DFT results

* tetragonal Zr2PdNiCu2In2 (space group P-4m2, No. 115): MACE-MPA-0 (machine-learned potential) (remark: without LO-TO splitting) highest phonon wavenumber at q = 0 (without LO–TO splitting) 190 1/cm
* monoclinic ordered Rb0.75Na0.25I2 (space group Cm, No. 8): GGA-PBEsol (remark: without LO-TO splitting) highest phonon wavenumber at q = 0 (without LO–TO splitting) 156 1/cm
* rhombohedral indium(II) sulfide (space group R-3m, No. 166), +4.5% [11-20]/[0001] shear strain: r2SCAN+D3(BJ) (remark: without LO-TO splitting) highest phonon wavenumber at q = 0 (without LO–TO splitting) 296 1/cm; vs lab value: unstrained InS (Pnnm): highest zone-centre phonon 317.6 cm⁻¹ (single crystal, 300 K, Raman scattering)
* cubic NbNiCd (space group F-43m, No. 216): MACE-MPA-0 (machine-learned potential) (remark: without LO-TO splitting) highest phonon wavenumber at q = 0 (without LO–TO splitting) 205 1/cm
* tetragonal YHfAs (space group P4/nmm, No. 129): GGA-PBEsol (remark: without LO-TO splitting) highest phonon wavenumber at q = 0 (without LO–TO splitting) 201 1/cm
* BaYPd2Al4 (space group Amm2): HSE (remark: without LO-TO splitting) highest phonon wavenumber at q = 0 (without LO–TO splitting) 323 1/cm
* β-cristobalite silicon(IV) oxide (space group I-42d, No. 122), biaxially strained by +4.5% in the (110) plane: HSE (remark: without LO-TO splitting) highest phonon wavenumber at q = 0 (without LO–TO splitting) 1173 1/cm; vs lab value: unstrained SiO2 (rutile (stishovite), P42/mnm): highest zone-centre phonon 967 cm⁻¹ (Raman scattering)
* tetragonal Ni5SiP (space group P4/mmm, No. 123): MACE-MPA-0 (machine-learned potential) (remark: without LO-TO splitting) highest phonon wavenumber at q = 0 (without LO–TO splitting) 393 1/cm